| formula | symmetry | case | functional | remark | result | expt. |
|---|---|---|---|---|---|---|
| ordered Cd<sub>0.4</sub>Zn<sub>0.6</sub>S<sub>0.6</sub>Se<sub>0.4</sub> | No. 160 | +3% uniaxial strain along [0001] | r²SCAN | - | volume 23.4 Å³/atom | - |
| Sc2InAl2N5 | R-3m | - | DFT-LDA | - | hole mass (harmonic mean over directions) 0.623 m_e | - |
| PbSnNSb | No. 156 | - | GGA-PBE | - | density of states within about 0.2 eV of the Fermi level 0.308 states/eV per atom; mean Fermi velocity 10.02 10⁵ m/s | - |
| nickel copper indium antimonide Ni<sub>2</sub>CuInSb | No. 156 | - | WC | - | formation energy -0.05 eV/atom | - |
| GeSi<sub>5</sub>C<sub>6</sub> | No. 156 | +3% uniaxial strain along [11-20] | GGA-PBEsol | - | electron effective mass 0.40 m_e | - |
| LiAgCl2 | R-3m | +1.6% uniaxial strain along [1-100] | GGA-PBEsol | without LO-TO splitting | highest zone-center phonon 272 cm-1 | - |
| Ge5Si3 | P3m1 | +1% uniaxial strain along [11-20], other dimensions held | GFN1-xTB (tight binding) | - | energy relative to the unstrained cell 0.926 meV/atom; uniaxial stress, positive in tension 1.245 GPa | - |
| calcium tantalum titanium oxide Ca<sub>2</sub>TaTiO<sub>6</sub> | No. 225 | - | MACE-MPA-0 (machine-learned potential) | - | bulk modulus 180 GPa | - |
| Sc<sub>2</sub>CN | No. 166 | - | GGA-PBE | - | density of states within about 0.2 eV of the Fermi level 0.506 states/eV per atom; mean Fermi velocity 4.115 10⁵ m/s; shear modulus (Hill average) 92.72 GPa; Young's modulus (Hill average) 236.1 GPa; elastic constant C11 282.6 GPa; elastic constant C12 134.8 GPa | - |
| titanium tantalum niobium oxide TiTa<sub>2</sub>NbO<sub>8</sub> | No. 12 | - | GGA-PBEsol | - | calculated band gap 0.00 eV | - |
| omeiite (OsAs<sub>2</sub>) | - | - | r²SCAN | - | calculated band gap 0.80 eV | optical gap = 0.9 eV (at 300 K, by optical reflection, on a polycrystal) |
| TaWCo6 | P4/mmm | - | PET-OMat-S (machine-learned potential) | - | lowest optical phonon at the zone centre (negative if imaginary) 121.1 cm⁻¹ | - |